Calculated properties

Experimentally, FeSn (P6/mmm) has a band gap of 0 eV (metallic, no gap). hybrid DFT (HSE06) predicts that FeSn (Pmma, #51) has a calculated VBM–CBM gap of 0.0 eV. r2SCAN+rVV10 gives Na2MgSnSe4 (C2) an electron effective mass m$_{e}$* at 12° from the (001) normal of 0.37 m₀, an electron effective mass m$_{e}$* along the b direction of 0.49 m₀ and a m$_{e}$* (12° from [100]) of 0.51 m₀.